Computed values

[HSE06@PBE] CdZnS2 [P3m1, trigonal], +3% isotropic strain within the (10-10) plane: calculated energy gap = 2.0 eV
[MACE-MPA-0 (machine-learned potential)] IrNiCu2 [Pmm2, orthorhombic]: G_Hill = 65.79 GPa, Young's modulus E in the Hill approximation = 175.1 GPa, Hill-averaged Poisson ratio = 0.331, longitudinal wave velocity of the polycrystalline aggregate = 4.540 km s⁻¹, v_t (polycrystal) = 2.284 km s⁻¹, elastic Debye temperature θ_D = 329.1 K
[r2SCAN+D3(BJ)-ATM] WMoS2Se2 [P-6m2, hexagonal], +1% biaxial strain parallel to (0001), zero out-of-plane strain: E_strain = 3.188 meV/atom, avg. in-plane stress (+ = tension) = 2.578 GPa
[DFT-PBE] SnTiSi2O8 [Cmmm, orthorhombic]: directionally averaged hole effective mass (harmonic mean) = 1.585 m₀, G_Hill = 132.6 GPa, Young's modulus E in the Hill approximation = 333.5 GPa
[DFT-PBEsol] GeSi2N4 [Pm]: directionally averaged hole effective mass (harmonic mean) = 1.127 m₀
[PET-OMat-S (machine-learned potential)] CuGaSi [F-43m, cubic]: longitudinal wave velocity of the polycrystalline aggregate = 4.280 km s⁻¹, v_t (polycrystal) = 1.520 km s⁻¹, elastic Debye temperature θ_D = 203.2 K
[DFT-PBEsol] Ga4NPSb2 [R3m, rhombohedral]: ΔE_f = 0.0 eV per atom
[PBE0@PBE] SnGeF8 [C2/m, monoclinic]: calculated smallest direct gap = 6.747 eV
[DFT-PBE] Hf2ZrO6 [P-3m1, trigonal], keeping the Hf2TiO6 lattice: directionally averaged hole effective mass (harmonic mean) = 0.707 m₀
[DFT-PBEsol] Y6ScAlN8 [P2/m, monoclinic], +0.5% [100] uniaxial strain: maximum first-shell bond length around scandium = 2.329 Å, average transverse strain = -0.115 %
[revPBE] Cd3Zn3S4Se2 [P3m1, trigonal]: calculated energy gap = 0.8 eV
[WC] PbHgS2 [P3m1, trigonal]: stiffness matrix element C44 = -32.00 GPa
[DFT (LDA)] B2NP [R3m], -1% biaxial strain in the (0001) plane: average volume per atom = 8 Å³/atom
[PET-OMat-S (machine-learned potential)] HgZnS2 [P3m1, trigonal] (remark: without LO-TO splitting): top zone-centre optical mode = 317 cm⁻¹
[DFT-PBEsol] Ta2WCo9 [R3m, rhombohedral], +1.5% uniaxial deformation along [0001], cell otherwise fixed: density of states within about 0.4 eV of the Fermi energy = 1.001 states/eV per atom, E_strain = 4.073 meV/atom, tension-positive uniaxial stress = 7.673 GPa
[DFT-PBE] rutile titanium dioxide, external pressure of 4.5 GPa (remark: doubtful): effective mass of electrons = 0.87 m₀ [measured: TiO2 (anatase, I41/amd) at ambient pressure: electron mass 1 m_e (approximate)]
[PET-OMat-S (machine-learned potential)] L11 NiCu [R-3m, rhombohedral]: average volume per atom = 11 Å³/atom
[DFT-PBE] Ba2YTaO6 [Fm-3m], +2% uniaxial strain along [110]: lowest zone-centre optic mode frequency (negative when imaginary) = -86.16 cm⁻¹, direction-averaged optical dielectric constant = 4.605, long-wavelength refractive index n_∞ averaged over polarisation directions = 2.146
[HSE06@PBE] GeY2Sb2Te7 [P3m1], -1.5% biaxial strain in the (0001) plane: calculated smallest direct gap = 0.849 eV
[DFT-PBEsol] rhombohedral barium titanate [R3m, rhombohedral]: calculated smallest direct gap = 2.668 eV [measured: BaTiO3 (tetragonal, P4mm): smallest direct gap 3.05 eV (single crystal, 298 K, from k^2 extrapolation, optical absorption edge)]
[CHGNet 0.3.0+D3(BJ) (machine-learned potential)] Cd2SeSO8 [Amm2, orthorhombic], -1.6% isotropic strain within the (001) plane: average volume per atom = 14 Å³/atom
[DFT-PBEsol] Al2NP [P3m1], +1% biaxial strain in the (0001) plane: strain perpendicular to the (0001) plane = -0.528 %
[DFT-r2SCAN] L10 iron platinum [P4/mmm, tetragonal] (remark: doubtful: it includes the strain energy of another functional's geometry): relative energy E_rel vs. the CsCl-type polymorph = -157.1 meV/atom
[DFT (LDA)] antifluorite magnesium stannide: lowest zone-centre optic mode frequency (negative when imaginary) = 196.1 cm⁻¹
[SevenNet-l3i5 (machine-learned potential)] Rb2O6BrCl [Cm, monoclinic]: ΔE_f = -0.7 eV per atom
[DFT-PBE] TiPtSi2 [Pmn21]: average volume per atom = 15 Å³/atom
[DFT-PBEsol] WMo [R-3m, rhombohedral], external pressure of 9 GPa: unit cell dimension a = 2.936 Å, c-axis lattice parameter = 12.41 Å, ρ_calc = 15.05 g/cc, mean NN distance = 2.674 Å, shortest W nearest-neighbour distance = 2.674 Å, maximum first-shell bond length around tungsten = 2.936 Å
[DFT-PBEsol] Ba2SrSn3O9 [Cmmm, orthorhombic]: ρ_calc = 6.870 g/cc, mean NN distance = 2.218 Å, unit cell dimension a = 5.818 Å, unit-cell edge length b = 17.43 Å, c-axis lattice parameter = 4.110 Å, mean distance d_avg of the 6 nearest atoms from the Sn site = 2.056 Å
[DFT-PBE] nickel: density of states within about 0.2 eV of the Fermi energy = 1.688 states/eV per atom, average Fermi velocity = 2.852 10⁵ m/s, spin polarization around the Fermi energy = -79.81 %, G_Hill = 97.59 GPa, Young's modulus E in the Hill approximation = 251.9 GPa, stiffness matrix element C11 = 282.7 GPa [measured: shear modulus 79 GPa (soft-annealed), Young's modulus 215 GPa (99% Ni), C11 244 GPa (fcc, single crystal)]
[MACE-MPA-0 (machine-learned potential)] Sr2TiMnO6 [Fm-3m, cubic], +2.4% isotropic strain within the (001) plane: E_strain = 11.00 meV/atom, avg. in-plane stress (+ = tension) = 6.011 GPa
[DFT-r2SCAN] BaPbNb2O6 [I4/mmm]: density of states within about 0.4 eV of the Fermi energy = 0.300 states/eV per atom
[PBE+D3+SOC] trigonal Se [P3121], +1% uniaxial strain along [11-20] (remark: doubtful: it relaxed to a cell whose proportions differ from the given one's by over 8%): average volume per atom = 25 Å³/atom [measured: unstrained Se (P3121): volume 27.26 Å³/atom (diffraction)]